DFT results

Task: estimate the HSE06+D3 result for In3Se2S (P3m1, #156).
Answer: average volume per atom 29 Å3/atom

Task: estimate the HSE06 hybrid DFT result for Ca4Sb2S (I-42d) (+1% biaxial strain in the (001) plane).
Answer: average volume per atom 29 Å3/atom

Task: estimate the r2SCAN meta-GGA result for La3Se2S (Immm, #71).
Answer: average volume per atom 27 Å3/atom

Task: estimate the SCAN result for ScBiO4 (Cmmm, #65) (+1% biaxial strain in the (010) plane).
Answer: average volume per atom 13 Å3/atom

Task: estimate the r²SCAN+D3(BJ) result for C6H14N4O4Te2 (P-1, #2) (at 2 GPa).
Answer: average volume per atom 10 Å3/atom

Task: estimate the DFT (PBEsol) result for Mn4Co2GaSi (P-4m2, #115) (remark: doubtful).
Answer: average volume per atom 11 Å3/atom

Q: What does HSE06 hybrid DFT give for ZrRhAl (P-62m, #189)?
A: The average volume per atom is 17 Å3/atom.

Q: What does DFT (PBEsol) give for gamma-TeO2 (+1% uniaxial strain along [001])?
A: The average volume per atom is 15 Å3/atom.
As measured, unstrained TeO2 (P212121) has a volume of 15.23 Å³/atom (diffraction).

Task: estimate the vdW-DF3-opt2 result for Pb2HfO4 (I4/mmm).
Answer: average volume per atom 16 Å3/atom

Q: What does PET-OMat-S (machine-learned potential) give for IrNiCuAl (Pmmm)?
A: The average volume per atom is 13 Å3/atom.

Q: What does AM05 give for Ta2FeCu (P4/mmm, #123)?
A: The average volume per atom is 14 Å3/atom.

Task: estimate the HSE06 hybrid DFT result for Sc3Hf2N4 (R-3m, #166).
Answer: average volume per atom 13 Å3/atom

Task: estimate the MACE-MPA-0 (machine-learned potential) result for Sr2CaLaNi8 (R3m, #160) (at 8 GPa).
Answer: average volume per atom 15 Å3/atom

Task: estimate the BEEF-vdW result for Sc4Ag2TlAl (R-3m, #166).
Answer: average volume per atom 21 Å3/atom

Q: What does PBEsol+D3 give for SeO2 (P21) (remark: doubtful: it relaxed to a cell whose proportions differ from the given one's by over 8%)?
A: The average volume per atom is 14 Å3/atom.
Experimentally, SeO2 (P42/mbc) has a volume of 14.65 Å³/atom (173 K, diffraction).

Q: What does HSE06 hybrid DFT give for PtAg3 (P6_3/mmc, #194) (started as Cmcm)?
A: The average volume per atom is 19 Å3/atom.

Task: estimate the DFT (PBEsol) result for BaGeAs2O8 (C2/m, #12) (+1.6% biaxial strain in the (001) plane).
Answer: average volume per atom 14 Å3/atom

Q: What does SCAN+rVV10 give for CTe2 (Pbcn, #60)?
A: The average volume per atom is 34 Å3/atom.

Task: estimate the DFT-LDA result for RhCu7 (Fm-3m).
Answer: average volume per atom 11 Å3/atom

Q: What does HSE06+D3 give for C5H10N2S2 (C2/c)?
A: The average volume per atom is 9 Å3/atom.
Measurements on it find a volume of 9.10 Å³/atom (120 K, diffraction).

Q: What does DFT-LDA give for Mg2Hg3SSe4 (R3m, #160)?
A: The average volume per atom is 27 Å3/atom.

Q: What does EAM (force field) give for PdAu4Ag3 (I4/mmm) (+1.2% biaxial strain in the (001) plane)?
A: The average volume per atom is 17 Å3/atom.

Task: estimate the r2SCAN meta-GGA result for Ta6W5Ru (Immm, #71).
Answer: average volume per atom 17 Å3/atom

Task: estimate the PET-OMat-S (machine-learned potential) result for LuTaSe4 (P2/c, #13) (at 0.5 GPa).
Answer: average volume per atom 25 Å3/atom